| formula | symmetry | system | theory | remark | result | lab value |
|---|---|---|---|---|---|---|
| triclinic K2Si4O9 | P-1, #2 | - | DD-r2SCANH | - | calculated band-gap energy 9.11 eV | - |
| Sr2Pt4P3 | I-4m2 | - | DFT (r2SCAN) | - | mass per unit volume 10.26 g/cm3; E_compound − E_competing phases 12 meV/atom; atomization energy per atom 5.09 eV/atom; D(EF) 0.53 per eV per atom | - |
| Rb2MnF4 | I4/mmm | start: HSE06 | DFT (HSE06) | - | bandgap of the HSE06 calculation used as input to G0W0 4.95 eV | - |
| tetragonal Pt3Cd2 | P4/m, #83 | - | DFT (r2SCAN) | - | calculated band-gap energy 0.00 eV | - |
| monoclinic CrIn15Sb8P8 | C2, #5 | - | r2SCAN+rVV10 | - | E_f -0.22 eV/atom | - |
| tetragonal Zr4HO | I41md, #109 | - | DFT (r2SCAN) | - | mass per unit volume 6.45 g/cm3; E_compound − E_competing phases 26 meV/atom; atomization energy per atom 5.81 eV/atom; D(EF) 0.60 per eV per atom | - |
| trigonal BiGeSe3 | P-31m, #162 | - | HSE06+D3 | - | magnetic moment per atom 0.00 μB/atom | - |
| half-Heusler LiZnAs | - | (110) slab | DFT (r2SCAN) | on (110), next to As and Zn | DFT-r2SCAN reaction barrier for H2 dissociation from the adsorbed molecular precursor 1.09 eV; activation barrier Ea for dissociative adsorption of H2(g) calculated with the r2SCAN functional 1.001 eV; transition-state energy ETS for dissociative adsorption of H2 (r²SCAN) 1.00 eV | - |
| CdIn2GeAs4 | I-4 | - | r2SCAN+rVV10 | - | mass per unit volume 5.59 g/cm3; E_compound − E_competing phases 20 meV/atom; atomization energy per atom 3.09 eV/atom; D(EF) 0.00 per eV per atom | - |
| monoclinic BaW2O6 | C2/m, #12 | - | r2SCAN+U | - | B0 91 GPa | - |
| ScPd2Sn2 | Pmmn | (102) surface | DFT (r2SCAN) | - | work function 3.76 eV | - |
| orthorhombic TiSnO4 | Cmmm, #65 | - | an optimally tuned hybrid (PBE-based, with a spin-orbit correction) | - | offset of the lowest direct gap above the band gap, calculated with the optimally tuned hybrid 0.00 eV | - |
| tetragonal Mn2CoB2 | P4/mbm, #127 | - | DFT (r2SCAN) | - | average volume per atom 9.1 Å3/atom | - |
| tetragonal CePt2Be2N | I4/mmm, #139 | - | DFT (r2SCAN) | - | average volume per atom 14.1 Å3/atom | - |
| cubic Y2PdIn | Fm-3m, #225 | (331) slab | DFT (r2SCAN) | - | work function 3.47 eV | - |
| Mg2Ni3Si Laves phase | - | - | DFT (r2SCAN) | - | average volume per atom 12.9 Å3/atom | - |
| fluorite-type NiSi2 | - | (111) slab | RPA, on RPBE's structures | - | CO adsorption energy (RPA) 0.32 eV | - |
| rhombohedral Ca2Ni16Ga | R3m, #160 | - | DFT (r2SCAN) | - | highest magnetic moment on any atom 0.65 μB; μ_0M_s 0.40 T; absolute spin polarisation at the Fermi level 67 %; energy change from FM to the most stable non-FM ordering 35 meV per magnetic atom | - |
| orthorhombic TmPdSn | Pnma, #62 | - | DFT (r2SCAN) | - | mass per unit volume 10.23 g/cm3; E_compound − E_competing phases 15 meV/atom; D(EF) 0.39 per eV per atom | - |
| orthorhombic Ca2WO5 | Pnma, #62 | - | r2SCAN+rVV10 | - | average volume per atom 12.4 Å3/atom | - |
| TiGeO4 | Cmcm | - | DFT (r2SCAN) | - | average volume per atom 11.6 Å3/atom | - |
| tetragonal BaZrO3 | I4/mcm, #140 | - | DFT (r2SCAN) | - | E_f -3.60 eV/atom | BaZrO3 (Pm-3m): formation enthalpy -1779.5 kJ/mol (298 K) |
| triclinic Sn2P2O7 | - | - | DFT (r2SCAN) | - | modulus of rigidity 14 GPa; Young's modulus of elasticity 33 GPa | - |
| orthorhombic VFe14Ga | Cmmm, #65 | - | DFT (r2SCAN) | - | magnetic moment per atom 2.12 μB/atom | - |
| V12Al3C8 | P63/mcm | interstitial Cl | DFT (r2SCAN) | - | binding energy Eb of one inserted Cl atom -2.48 eV; partial atomic volume of a single added Cl atom 15.7 Å3; change in total magnetic moment of the cell on adding one Cl atom 0.00 μB | - |
| hexagonal V4Ge2C | P-62m, #189 | (11-20) slab | DFT (r2SCAN) | on the VGe side of (11−20), with the saddle 1.00 eV below the gas | activation barrier Ea for dissociative adsorption of H2O(g) calculated with the r2SCAN functional 0.00 eV | - |
| rhombohedral Hf5CN4 | R-3m, #166 | (10-110) slab | DFT (r2SCAN) | on (1 0 −1 10), O next to Hf, H to C | final-state energy for H2O dissociation onto adjacent sites (r2SCAN) -1.47 eV | - |
| tetragonal W2B | I4/mcm, #140 | - | DFT (r2SCAN) | - | average volume per atom 12.3 Å3/atom | volume 12.26 Å³/atom (diffraction) |
| CdGa4P4S | R3m | Sb on Cd's site | the study of a defect in HSE06 (with r2SCAN's lattice and size correction) | - | donor level below the CBM (HSE06) 1.12 eV; EA − E_VBM of the defect (HSE06) 1.58 eV; distance of the deepest charge transition level from the closer band edge, calculated with HSE06 1.12 eV | - |
| orthorhombic NiCrO4 | Cmcm, #63 | - | DFT (r2SCAN) | - | modulus of rigidity 57 GPa; Young's modulus of elasticity 140 GPa | - |
| triclinic BaGa2SiS6 | P1, #1 | - | DFT (r2SCAN) | - | magnetic moment per atom 0.00 μB/atom | - |
| LaPd2B2C | I4/mmm | - | DFT (r2SCAN) | - | average volume per atom 13.4 Å3/atom | - |